{"formula": "rock-salt CaO", "sg": "Fm-3m, cubic", "experiment": "volume = 13.94 Å³/atom (298 K, diffraction)", "xc": "PET-MAD-S 1.6+D3(BJ) (machine-learned potential)", "volume [Å³/atom]": 13.6}
{"formula": "α-Co", "case": "initial space group P-3m1", "experiment": "volume = 11.07 Å³/atom (diffraction)", "xc": "PBE", "volume [Å³/atom]": 10.8}
{"formula": "hexagonal close-packed Ti", "case": "ε_biax = -0.5% in the (0001) plane", "experiment": "unstrained Ti (P63/mmc): volume = 17.66 Å³/atom (diffraction)", "xc": "PBEsol", "volume [Å³/atom]": 16.6}
{"formula": "PbSi3C2Ge2", "sg": "Cmm2", "case": "-3% uniaxial strain along [001]", "xc": "r²SCAN", "volume [Å³/atom]": 16.6}